First-principles data

crystal	symmetry	system	functional	remark	result	observed
Ti6V2C5	R-3m	-	GGA-PBE	-	largest on-site spin moment 0.000 μB	-
Ni₂SrB₂O₇	C2	-	r²SCAN	-	largest on-site spin moment 1.860 μB	-
Mn₂Ba₃O₈	R3̄m	+1.5% uniaxial strain along [0001]	GGA-PBEsol	-	largest on-site spin moment 1.575 μB; strain energy Es 1.121 meV atom⁻¹; applied uniaxial stress (σ > 0 for tension) 1.688 GPa	-
Rb2MnSe2	Ibam	-	PBEsol+U	-	largest on-site spin moment 4.521 μB	-
WMgCu₂O₆	R3	-	GGA-PBEsol	-	largest on-site spin moment 0.631 μB	-
AgCrS2	R3m	-	GGA-PBE	-	largest on-site spin moment 2.943 μB	ordered moment 2.66 μB (for Cr, at 1.5 K, by neutron diffraction, on a powder)
FeTi₄BSi	Cmc2₁	-	GGA-PBE	-	largest on-site spin moment 0.710 μB	-
Fe₂BiTiO₆	R3	+3.38% shear strain between [11-20] and [0001]	r²SCAN	not the ground state	largest on-site spin moment 3.956 μB	-
Mn₂PI	Cm	-	PBE+U	-	largest on-site spin moment 4.187 μB	-
NaFeSn2O6	C2/c	spins alternating (001) planes	GGA-PBE	-	largest on-site spin moment 4.114 μB	-
Ni₄ZrY₂Si₆	I4/mmm	-	GGA-PBE	-	largest on-site spin moment 0.000 μB	-
Cr₂SrBa₂O₇	I4/mmm	-	r²SCAN	-	largest on-site spin moment 2.080 μB	-
Al₂FeLaO₆	I4̄2m	-	GGA-PBE	not the ground state	largest on-site spin moment 4.107 μB	-
VCdO₃	Cmcm	-	r²SCAN	-	largest on-site spin moment 1.021 μB	-
NbFeSr₂O₆	P4/mmm	+4.5% biaxial strain in the (110) plane	HSE	-	largest on-site spin moment 4.246 μB	-
TiFe₃K₂F₁₂	C2/m	-	r²SCAN	-	largest on-site spin moment 3.750 μB	-
double perovskite MoNiBa₂O₆	-	-	revPBE	not the ground state	largest on-site spin moment 1.622 μB	ordered moment 2.04 μB (for Ni, by neutron diffraction, on a powder)
YCo2	Fd-3m	on the lattice of ZrCo2	GGA-PBEsol	-	largest on-site spin moment 0.000 μB	-
CoFeCrScO₆	R3	-	HSE	-	largest on-site spin moment 4.000 μB	-
MnS	P6₃/mmc	-	HSEsol	-	largest on-site spin moment 4.283 μB	MnS (α, Fm-3m): ordered moment 5 μB (for Mn, 4.2 K)
Ta₂Fe₄O₉	P1	-	PBE+U	-	largest on-site spin moment 3.750 μB	-
V₃CrO₆F₂	Amm2	-	r²SCAN	-	largest on-site spin moment 2.880 μB	-
TiFe₂PbO₆	R3	on the lattice of PbFe2SnO6	GGA-PBEsol	-	largest on-site spin moment 3.705 μB	-
Li₂GeMn₃O₈	Cmc2₁	-	PBE+U	-	largest on-site spin moment 3.830 μB	-
Fe₂H₃P₃O₉	P6₃/m	-	GGA-PBE	not the ground state	largest on-site spin moment 3.796 μB	-
MnGe	P213	-	DFT-LDA	-	largest on-site spin moment 2.342 μB	ordered moment 1.81 μB (B20, for Mn, neutron powder diffraction)
Cr₄Co₃CuO₁₂	R3	-	r²SCAN	-	largest on-site spin moment 2.630 μB	-
Tl₂FeF₈	P2₁/c	-	r²SCAN	-	largest on-site spin moment 4.230 μB	-
zircon VGdO₄	-	+1% biaxial strain in the (001) plane	GGA-PBE	-	largest on-site spin moment 6.779 μB; strain energy Es 1.489 meV atom⁻¹; ⟨σ∥⟩ (tension positive) 1.970 GPa	-
Ti₂NiFeO₆	R3	-	r²SCAN	-	largest on-site spin moment 3.680 μB	-
Cr3MnSi4	R3	-0.8% biaxial strain in the (0001) plane	LAK	doubtful	largest on-site spin moment 2.075 μB	-
PtNiCo₂Ge₂Si₂	Pmm2	-	GGA-PBEsol	-	largest on-site spin moment 0.452 μB	-